Computed values

Compound; Symmetry; System; Theory; Mean atomic volume [Å3/atom]; expt.
PbGe8Si3; P3m1; at 1 GPa; GFN1-xTB (tight binding); 25; -
RhRu; Pm-3m, cubic; -; DFT (PBEsol); 14; -
Ba2SeH2; I4/mmm, tetragonal; -; DFT (PBEsol); 23; -
Na2ZnSiTe4; I-4, tetragonal; -; hybrid DFT (HSE06); 33; -
CsAgPo; P4/nmm, tetragonal; -; DFT-LDA; 35; -
Ir2InGa; P4/mmm, tetragonal; -; DFT (r2SCAN); 15; -
Ta2NbOs3Rh6; C2/m, monoclinic; -; optPBE-vdW; 15; -
AuGaSe2; C2, monoclinic; -; WC; 23; -
La2CoSn; R3m; +1.6% biaxial strain in the (11-20) plane; vdW-DF3-opt1; 25; -
IrCu2Al4; Cmmm, orthorhombic; -; DFT (PBEsol); 14; -
BiSbV2O8; P2; +3% biaxial strain in the (100) plane; BEEF-vdW; 19; -
Ga4N2PAs; R3m, rhombohedral; -; DFT (PBEsol); 16; -
Sc5P4As; Immm, orthorhombic; -; hybrid DFT (HSE06); 19; -
FrCs3Br4; Cmmm, orthorhombic; -; hybrid DFT (HSE06); 50; -
AuNiSb; F-43m, cubic; -; DFT (r2SCAN); 18; -
Zr2GaN; Cm, monoclinic; -; GAM; 16; -
SrPdCuGe2; I-4m2, tetragonal; at 4 GPa; PET-OMAD-S (machine-learned potential); 18; -
ZnSiN2; I-42d; +1% biaxial strain in the (001) plane; PET-OMAD-S (machine-learned potential); 10; -
BaPdZnIn; R3m; -; r2SCAN+SOC; 27; -
Zn2ZrTi; P4mm, tetragonal; -; hybrid DFT (HSE06); 17; -
hcp Sc; P63/mmc; -; HISS; 26; volume 25.00 Å³/atom (diffraction)
Mg2Rh6C; Fm-3m; -; hybrid DFT (HSE06); 13; -
wurtzite gallium arsenide; P63mc, hexagonal; -3% biaxial strain in the (11-20) plane; hybrid DFT (HSE06); 22; unstrained GaAs (F-43m): volume 22.59 Å³/atom (diffraction)
CrRh; Pmma; -; SevenNet-l3i5 (machine-learned potential); 13; -